Li3NiCoMnO6 [C2] by PBE+U (remark: in its own antiferromagnetic order) -> total magnetic moment per atom 0.00 μB/atom
PbCuAsS3 [Pmn21] by r2SCAN+D4 -> cell parameter a 7.601 Å, unit-cell parameter b 8.128 Å, unit-cell edge length c 8.824 Å; vs experiment: a = 7.634 Å (X-ray back-reflection, on the paper's own axes)
phenacite (Be<sub>2</sub>SiO<sub>4</sub>) by r2SCAN0 -> bulk elastic modulus 200 GPa; vs experiment: bulk modulus 212.8 GPa (isotropic average of measured elastic constants)
CeAl<sub>2</sub> [Fd-3m, no. 227] by r2SCANh -> heat of formation -0.62 eV per atom; vs experiment: formation enthalpy -150 kJ/mol (give or take 0.021, at 300 K, by direct isoperibol calorimetry)
La<sub>4</sub>Cu<sub>6</sub>MnS<sub>10</sub> [P-1, no. 2] by revTPSS -> mean atomic volume 18.9 A^3/atom; vs experiment: volume 19.36 Å³/atom (diffraction)
Cd<sub>2</sub>SiO<sub>4</sub> [Fddd, no. 70] by r2SCAN+D3 -> calculated band gap 2.22 eV
BiMn<sub>2</sub>O<sub>5</sub> [Pbam, no. 55] by BEEF-vdW -> mean atomic volume 12.1 A^3/atom; vs experiment: volume 11.59 Å³/atom (diffraction)
Pb<sub>2</sub>(VO)<sub>3</sub>(SeO<sub>3</sub>)<sub>5</sub> [Pnma, no. 62] by HSE06+D3 -> cell parameter a 16.726 Å, unit-cell parameter b 10.651 Å, unit-cell edge length c 8.966 Å; vs experiment: a = 17.013, b = 10.71, c = 9.059 Å (293 K, diffraction, on the paper's own axes)
BaCu<sub>2</sub>GeS<sub>4</sub> [P3<sub>1</sub>21, no. 152] by LAK -> heat of formation -1.00 eV per atom
melilite-type Ca<sub>2</sub>ZnSi<sub>2</sub>O<sub>7</sub> by HSE06+D3 -> low-frequency dielectric constant 10.4; vs experiment: static permittivity 11 (polycrystal, microwave measurement)
FeGa<sub>3</sub> [P4<sub>2</sub>/mnm, no. 136] by r2SCAN -> heat of formation -0.10 eV per atom; vs experiment: formation enthalpy -99.2 kJ/mol (powder, 298 K, direct synthesis calorimetry)
Cs3Bi2I6Cl3 [P-3m1], on the r2SCAN+rVV10 structure by G0W0@PBE -> calculated lowest direct bandgap 3.32 eV; vs experiment: optical gap 2.07 eV
CoP3 [Im-3] by LDA -> heat of formation -0.67 eV per atom; vs experiment: formation enthalpy -48.9 kcal/mol (298 K)
crocoite (PbCrO<sub>4</sub>) by MS2 -> bulk elastic modulus 47 GPa; vs experiment: bulk modulus 57 GPa (powder, 295 K, X-ray diffraction in a diamond cell)
cubic BaF<sub>2</sub> by MACE-MPA-0 (a learned potential that was trained on PBE), at its own relaxed structure and not DFT's -> heat of formation -3.85 eV per atom; vs experiment: formation enthalpy -1207.1 kJ/mol (298 K)
Ruddlesden–Popper Sr<sub>3</sub>Ti<sub>2</sub>O<sub>7</sub> [I4/mmm, no. 139] by PBEsol -> mean atomic volume 12.7 A^3/atom; vs experiment: volume 12.92 Å³/atom (diffraction)
Rb<sub>2</sub>CuCl<sub>4</sub> [Cmce, no. 64] by r2SCAN+D4 -> heat of formation -1.66 eV per atom
Na<sub>3</sub>WO<sub>4</sub>Cl [P4/nmm, no. 129] by rVV10 -> cell parameter a 7.498 Å, unit-cell edge length c 5.321 Å; vs experiment: a = 7.518, c = 5.36 Å (293 K, diffraction)
alpha-Bi<sub>2</sub>Te<sub>3</sub> by BEEF-vdW (remark: without LO-TO splitting) -> highest phonon wavenumber at q = 0 (without LO–TO splitting) 135 cm⁻¹; vs experiment: highest zone-centre phonon 137.6 cm⁻¹ (4 K, Raman scattering)
Ca<sub>3</sub>Fe<sub>2</sub>Si<sub>3</sub>O<sub>12</sub> [Ia-3d, no. 230] by optB86b-vdW -> elastic constant C<sub>33</sub> 262 GPa, elastic constant C<sub>44</sub> 75.3 GPa, elastic constant C<sub>66</sub> 75.3 GPa; vs experiment: C44 85 GPa (andradite, garnet, single crystal, 298 K, 96 mol% andradite)
NaLiHSiB3O8 [P21/c] by LAK -> heat of formation -2.50 eV per atom
C15 Laves phase CeIr<sub>2</sub> by r2SCAN0 -> cell parameter a 7.621 Å; vs experiment: a = 7.571 Å (C15 Cu2Mg type)
CoTiO<sub>3</sub> [R-3, no. 148] by LAK -> mean atomic volume 10.5 A^3/atom; vs experiment: volume 10.31 Å³/atom (diffraction)
Mo2C [Pbcn] by r2SCAN-L -> cell parameter a 4.740 Å, unit-cell parameter b 6.071 Å, unit-cell edge length c 5.222 Å; vs experiment: a = 4.733, b = 6.029, c = 5.205 Å (orthorhombic beta phase, 300 K, Pbcn setting, powder XRD, on the paper's own axes)
Tl2Hg3Te4 [C2/c] by r2SCAN -> cohesive energy E<sub>coh</sub> 1.88 eV per atom
Pb<sub>2</sub>Nb<sub>2</sub>O<sub>3</sub>(SeO<sub>3</sub>)<sub>4</sub> [C2/c, no. 15], structure relaxed at the r²SCAN level by B3LYP -> calculated band gap 4.25 eV; vs experiment: Pb2Nb2O3(SeO3)4 (monoclinic): band gap 3.15 eV
Heusler Pd<sub>2</sub>HfAl [Fm-3m, no. 225] by AM05 -> longitudinal sound velocity 4.36 km s⁻¹, shear-wave speed 1.52 km s⁻¹, Debye characteristic temperature 204 K; vs experiment: Debye temperature 177 K (cubic Heusler, calorimetric, heat capacity)
GdN [Fm-3m, no. 225] by BLYP -> cell parameter a 5.046 Å; vs experiment: a = 4.999 Å
LuSi [Cmcm, no. 63] by revPBE -> cell parameter a 4.178 Å, unit-cell parameter b 10.339 Å, unit-cell edge length c 3.779 Å; vs experiment: a = 4.15, c = 3.75 Å (on the paper's own axes)
permingeatite (Cu<sub>3</sub>SbSe<sub>4</sub>) by optB88-vdW -> bulk elastic modulus 60 GPa
γ-CuTi-type TiAg by PBE -> cell parameter a 2.920 Å, unit-cell edge length c 8.208 Å; vs experiment: a = 4.11 Å (tP4)
CsCl-type HfCo by LDA -> cell parameter a 3.076 Å; vs experiment: a = 3.164 Å (diffraction)